SCAN predicts that Li₃In₂ (No. 166) has a DOS near EF (about ±0.2 eV) of 0.199 states/eV per atom.

r2SCAN gives NaAlSi (No. 129) a DOS near EF (about ±0.2 eV) of 0.095 states/eV per atom.

r2SCAN predicts that rock-salt hafnium nitride (No. 225) (biaxial ε∥ = +3%, (001) plane) has a DOS near EF (about ±0.2 eV) of 0.306 states/eV per atom, an avg. Fermi velocity vF of 10.68 10⁵ m/s, a Drude plasma energy ħω_p averaged over directions of 8.984 eV, a Drude ħω_p (ab-plane component) of 8.835 eV, a Drude plasma frequency for light polarized along c of 9.274 eV and an orientation-averaged ρλ product of 6.832 10⁻¹⁶ Ω m². As measured, HfN (Fm-3m) has a plasma energy of 8.09 eV (film, 295 K, Drude-Lorentz fit to published optical spectra) and a plasma energy of 8.01 eV (film, 295 K, Drude-Lorentz fit to published optical spectra).

PBEsol gives TaTi₂C₃ (No. 164) a DOS near EF (about ±0.2 eV) of 0.256 states/eV per atom, a Drude plasma energy ħω_p averaged over directions of 5.254 eV, a Drude ħω_p (ab-plane component) of 5.141 eV, a Drude plasma frequency for light polarized along c of 5.474 eV, an orientation-averaged ρλ product of 11.86 10⁻¹⁶ Ω m² and a basal-plane ρλ of 12.47 10⁻¹⁶ Ω m².

PBE predicts that WAlN₂ (No. 156) has a DOS near EF (about ±0.2 eV) of 0.670 states/eV per atom and an avg. Fermi velocity vF of 2.409 10⁵ m/s.

LDA gives fluorite-type lanthanum dihydride (No. 225) a DOS near EF (about ±0.2 eV) of 0.314 states/eV per atom and an avg. Fermi velocity vF of 5.121 10⁵ m/s.

LDA gives rock-salt lanthanum antimonide (No. 225) (remark: doubtful) a DOS near EF (about ±0.2 eV) of 0.166 states/eV per atom.

r2SCAN+SOC predicts that TaRuAl₂ (No. 119) has a DOS near EF (about ±0.2 eV) of 0.424 states/eV per atom and an avg. Fermi velocity vF of 4.656 10⁵ m/s.

PBE gives CdSi₂ (No. 164) a DOS near EF (about ±0.2 eV) of 0.244 states/eV per atom and an avg. Fermi velocity vF of 10.74 10⁵ m/s.

PBE predicts that Ni₂AgGe (No. 225) has a DOS near EF (about ±0.2 eV) of 0.580 states/eV per atom and an avg. Fermi velocity vF of 5.662 10⁵ m/s.

r2SCAN gives cubic zirconium nitride (strained +1.5% in shear between [110] and [001]) a DOS near EF (about ±0.2 eV) of 0.326 states/eV per atom, an avg. Fermi velocity vF of 10.32 10⁵ m/s, a Drude plasma energy ħω_p averaged over directions of 8.863 eV, an orientation-averaged ρλ product of 6.705 10⁻¹⁶ Ω m², an energy difference ΔE with respect to the unstrained lattice of 1.171 meV per atom and a shear stress component of 2.016 GPa. Experimentally, ZrN (Fm-3m) has a plasma energy of 7.35 eV (film, 295 K, Drude-Lorentz fit to published optical spectra).

rSCAN predicts that NiAs-type titanium arsenide has a DOS near EF (about ±0.2 eV) of 0.752 states/eV per atom and an avg. Fermi velocity vF of 3.214 10⁵ m/s.

vdW-DF-cx gives γ-titanium aluminide (pressure: 15 GPa) a DOS near EF (about ±0.2 eV) of 0.844 states/eV per atom, an avg. Fermi velocity vF of 3.922 10⁵ m/s, a Drude plasma energy ħω_p averaged over directions of 5.305 eV, a Drude ħω_p (ab-plane component) of 5.474 eV, a Drude plasma frequency for light polarized along c of 4.948 eV and an orientation-averaged ρλ product of 7.922 10⁻¹⁶ Ω m².

PBEsol gives TiTaN₂ (No. 164) a DOS near EF (about ±0.2 eV) of 0.541 states/eV per atom, an avg. Fermi velocity vF of 3.558 10⁵ m/s, an arithmetic mean of the Voigt and Reuss shear moduli of 215.7 GPa, a Hill-averaged Young's modulus of 526.2 GPa, an elastic constant C11 of 559.4 GPa and an elastic constant C12 of 142.8 GPa.

PBE predicts that WMoGe (No. 119) has a DOS near EF (about ±0.2 eV) of 0.728 states/eV per atom.

PBE predicts that LuCu₂Si₂ (No. 139) (cell parameters taken from CaCu₂Si₂) has a DOS near EF (about ±0.2 eV) of 0.251 states/eV per atom.

rVV10 predicts that Cu₂Al₃ (No. 164) (biaxial ε∥ = -2%, (0001) plane) has a DOS near EF (about ±0.2 eV) of 0.277 states/eV per atom, an energy difference ΔE with respect to the unstrained lattice of 9.416 meV per atom and an average of the two in-plane principal stresses (tension taken as positive) of -5.045 GPa.

r2SCAN predicts that V (vanadium) (No. 229) (biaxial ε∥ = -0.75%, (110) plane) has a DOS near EF (about ±0.2 eV) of 1.657 states/eV per atom, an avg. Fermi velocity vF of 4.137 10⁵ m/s, a Drude plasma energy ħω_p averaged over directions of 8.247 eV, an orientation-averaged ρλ product of 3.486 10⁻¹⁶ Ω m², an energy difference ΔE with respect to the unstrained lattice of 0.709 meV per atom and an average of the two in-plane principal stresses (tension taken as positive) of -0.965 GPa. In experiments on unstrained V (Im-3m), the plasma energy is 5.2 eV.

PBEsol predicts that Ti2InC (P63/mmc) (at 10 GPa) has a DOS near EF (about ±0.2 eV) of 0.295 states/eV per atom.

r2SCAN gives Ti2AlN (P63/mmc) a DOS near EF (about ±0.2 eV) of 0.451 states/eV per atom.

PBEsol gives NaZnSb (sodium zinc antimonide) (No. 129) (pressure: 1 GPa) a DOS near EF (about ±0.2 eV) of 0.098 states/eV per atom, a Drude plasma energy ħω_p averaged over directions of 1.731 eV, a Drude ħω_p (ab-plane component) of 2.083 eV, a Drude plasma frequency for light polarized along c of 0.562 eV, an orientation-averaged ρλ product of 87.62 10⁻¹⁶ Ω m² and a basal-plane ρλ of 63.69 10⁻¹⁶ Ω m².

PBEsol gives HfMoN₂ (No. 187) (cell parameters taken from HfNbN₂) a DOS near EF (about ±0.2 eV) of 0.637 states/eV per atom, an avg. Fermi velocity vF of 2.952 10⁵ m/s, a Drude plasma energy ħω_p averaged over directions of 4.081 eV, a Drude ħω_p (ab-plane component) of 4.242 eV, a Drude plasma frequency for light polarized along c of 3.737 eV and an orientation-averaged ρλ product of 9.350 10⁻¹⁶ Ω m².

optB88-vdW predicts that Hf₂ZrC₃ (No. 164) has a DOS near EF (about ±0.2 eV) of 0.141 states/eV per atom.

WC gives Li₂AuSn (No. 216) (cell parameters taken from Li₂CuSn) a DOS near EF (about ±0.2 eV) of 0.227 states/eV per atom and an avg. Fermi velocity vF of 11.24 10⁵ m/s.